DFT results

With PET-OMat-S+D3(BJ) (machine-learned potential), we obtain for Ca1 Cd1 I1 Sb1 (Pmm2) a volume of 42 Å^3/atom.
With MACE-MPA-0 (machine-learned potential), we obtain for CoNiPt2 (I4/mmm) a volume of 13 Å^3/atom.
With PET-MAD-S 1.6 (machine-learned potential), we obtain for Au1 In1 Pd1 Sn1 (P3m1) a volume of 21 Å^3/atom.
Calculations on Sb4Se3Te3 (C2/m) with PET-OMAD-S+D3(BJ) (machine-learned potential) yield a volume of 27 Å^3/atom.
Calculations on NaScAg2As2 (P-62m) with PBE yield a volume of 20 Å^3/atom.
With PBEsol, we obtain for Ga2AlSb3 (C2221) a volume of 29 Å^3/atom.
Calculations on Ba1 O6 Sr1 Zr2 (Pmn2_1) with PBE yield a volume of 15 Å^3/atom.
Measurements on SrO (Fm-3m) find a volume of 17.18 Å³/atom (diffraction). With rigid-ion Morse (force field), we obtain for rocksalt SrO (Fm-3m) a volume of 17 Å^3/atom.